Simulation summary

Task: estimate the HSE result for VMo4 (R-3m).
Answer: atomic volume 14.9 Å³/atom

Q: What does GGA-PBEsol give for AlZn (I41/amd)?
A: The ρab (phonon-limited, 300 K) is 3.551 uOhm cm, the phonon-limited resistivity along the c axis at 300 K is 4.147 uOhm cm, the electron-phonon mass enhancement parameter λ is 0.458 and the electronic MFP λe (T = 300 K) is 16.81 nm.

Q: What does BEEF-vdW give for Li2ZnSnTe4 (I-42m) (remark: doubtful)?
A: The CBM effective mass is 0.13 m_e.

Q: What does vdW-DF-C09 give for LaGa2AlSb4 (C2/m)?
A: The atomic volume is 26.2 Å³/atom.

Experiment gives unstrained MnNi3 (Pm-3m) a volume of 11.60 Å³/atom (diffraction).
Task: estimate the HSE12s result for L12 MnNi3 (uniaxial strain ∥ [110]: +2%) (remark: doubtful: the cell isn't fully relaxed).
Answer: atomic volume 13.1 Å³/atom

Task: estimate the PET-OMat-S (machine-learned potential) result for TaZrMo2P4 (Amm2).
Answer: atomic volume 15.8 Å³/atom

Task: estimate the LDA result for Co2AlSi (Fm-3m).
Answer: magnetic moment 0.23 μB/atom

Task: estimate the r²SCAN result for NbZr2C (Cmcm) (+2% (010) biaxial strain).
Answer: lowest optical phonon frequency at Γ (imaginary shown as negative) 38.63 cm-1